Computed values

trigonal ZrGe2O6(11-22) surface (P-31m) by r2SCAN meta-GGA → surface energy 1.46 J/m2
hexagonal CaMg2 (P63/mmc) by r2SCAN meta-GGA → V/N 28.1 Å3/atom [experiment: volume 28.62 Å³/atom (diffraction)]